First-principles data

Crystal & Symmetry & System & Theory & Result & experiment \\
\hline
Ga₃PAsSb & P3m1 & - & DFT-PBEsol & elastic stiffness coefficient c44 34.50 GPa; ν (Hill average) 0.260; Vickers hardness HV from an empirical formula 5.612 GPa; longitudinal acoustic velocity (polycrystalline average) 4.740 km s⁻¹; polycrystalline transverse sound velocity 2.698 km s⁻¹; elastic Debye temperature θD 310.9 K & - \\
ZrTa7C8 & I4/mmm & -1.2% biaxial strain in the (001) plane & DFT-PBEsol & strain energy per atom 8.718 meV/atom; half-trace of the in-plane stress tensor (compression negative) -10.52 GPa & - \\
SiGeP₂O & P2₁ & - & DFT-r2SCAN & unit-cell edge length a 5.971 Å; b-axis length 5.940 Å; lattice constant c 6.046 Å; density ρ 3.096 g/cm^3; average nearest-neighbor distance 1.917 Å; β angle of the conventional unit cell 116.7 ° & - \\
orthorhombic tridymite (silicon(IV) oxide) & C222₁ & +2% (001) biaxial strain & DFT-PBEsol & largest O–ligand distance in the first coordination shell 1.620 Å; strain perpendicular to the (001) plane 0.224 % & - \\
SrTiO3 & P4mm & - & DFT-PBE & formation energy -3.1 eV per atom & SrTiO3 (perovskite, Pm-3m): formation enthalpy = -1653 kJ/mol (galvanic cell measurements) \\
CsMnF₅ & Pmc2₁ & - & DFT-r2SCAN & largest on-site spin moment 2.800 μB & - \\
In5P3As2 & Cm & -2.4% uniaxial strain along [010] & DFT-r2SCAN & theoretical VBM–CBM gap 0.5 eV & In5P3As2 (alloy, F-43m): band gap = 0.93 eV (film, 4 K, photoluminescence) \\
rock-salt PbTe & Fm-3m & - & DFT-PBE & unit-cell edge length a 6.569 Å; density ρ 7.845 g/cm^3; average nearest-neighbor distance 3.285 Å; shortest Pb nearest-neighbour distance 3.285 Å; largest Pb–ligand distance in the first coordination shell 3.285 Å & a = 6.43 Å (rock salt, 15 K, synchrotron powder XRD), density = 8.2379 g/cm³ (single crystal, 303.2 K) \\